DFT results

Au (Im-3m), (001) surface / r2SCAN meta-GGA / work function Φ 5.0 eV [expt.: Au (fcc, Fm-3m): work function = 5.47 eV (single crystal, (001) face)]
ThGa2 (P6/mmm) / GGA-PBE / mean atomic volume 22 Å³/atom [expt.: volume = 22.17 Å³/atom (diffraction)]
hexagonal NiScY (P$\bar{6}$2m), species: H2 / r2SCAN meta-GGA / energy released on H$_2$ uptake 2.40 eV per molecule / gravimetric H$_2$ uptake in the first step 1.05 %
trirutile-type Al$_2$O$_6$Te / r²SCAN+rVV10 / hole self-trapping energy 0.02 eV / single-particle level of the hole polaron measured from the VBM 0.75 eV
PbNbSe2 (P-6m2) / r²SCANh / ρ 7.77 g cm⁻³
tetragonal La$_2$MgO$_4$ (I4/mmm) / r2SCAN meta-GGA / ρ 6.40 g cm⁻³ / cohesive energy 6.43 eV per atom
monoclinic K$_2$N$_{15}$Na$_3$ (C2/m) / r²SCAN+rVV10 / enthalpy of formation -0.2 eV per atom
orthorhombic BeF$_5$In(011) surface (Pnma), against: InP / band alignment (HSE06, as a correction to r²SCAN+rVV10) / conduction-band discontinuity with respect to InP (HSE06 hybrid functional, lowest-energy surface) 1.08 eV / VBO for holes coming from InP (HSE06, most stable face) 5.19 eV / HSE06 min(CBO, VBO) vs. InP 1.08 eV
cubic F$_4$NiPb$_3$ (P$\bar{4}$3m) / r²SCAN+U / mean atomic volume 18 Å³/atom
orthorhombic CRe$_2$ScSi (Cmcm) / r2SCAN meta-GGA / ρ 10.23 g cm⁻³ / ΔE vs. competing phases 97 meV/atom / cohesive energy 6.62 eV per atom / total density of states (TDOS) at E$_F$ 0.45 per eV per atom
hexagonal PdS$_2$W (P6$_3$mc) / r²SCAN+rVV10 / net spin moment 0.0 μB/atom
tetragonal BaCN$_2$ / HSE06 hybrid DFT / theoretical E$_{gap}$ 3.8 eV